W3ZrSe8 (Pmm2)
functional: PBE+D3(BJ)
volume: 20.7 Å³ per atom

CdS (R3m)
functional: DFT-r2SCAN
volume: 25.5 Å³ per atom
experiment: CdS (F-43m): volume 24.81 Å³/atom (diffraction)